Within PBEsol, TiMoN2 (space group #187) (remark: without LO-TO splitting) is found to have a top zone-centre optical mode of 605 cm⁻¹. Within LDA, rock-salt PbTe (space group #225) (pressure: 3 GPa) (remark: without LO-TO splitting) is found to have a top zone-centre optical mode of 66 cm⁻¹. In experiments on PbTe (rocksalt, Fm-3m) at ambient pressure, the highest zone-centre phonon is 31.46 cm⁻¹ (296 K, inelastic neutron scattering). Within PBEsol, LaRh2Si2 (space group #139) (remark: without LO-TO splitting) is found to have a top zone-centre optical mode of 360 cm⁻¹. Within AM05, hexagonal close-packed Y ((0001) biaxial strain, ε = +0.5%) (remark: without LO-TO splitting) is found to have a top zone-centre optical mode of 157 cm⁻¹. Within PBEsol, hexagonal NiSe (space group P63/mmc) (remark: without LO-TO splitting) is found to have a top zone-centre optical mode of 234 cm⁻¹. 4H-Au was studied in PET-OMAD-S (machine-learned potential) (remark: without LO-TO splitting), where its top zone-centre optical mode equals 145 cm⁻¹. IrCuAl2 (space group #123) was studied in LDA (remark: without LO-TO splitting), where its top zone-centre optical mode equals 407 cm⁻¹. Within PET-OMAD-S (machine-learned potential), B20 PtAl (space group #198) (pressure: 5 GPa) (remark: without LO-TO splitting) is found to have a top zone-centre optical mode of 353 cm⁻¹.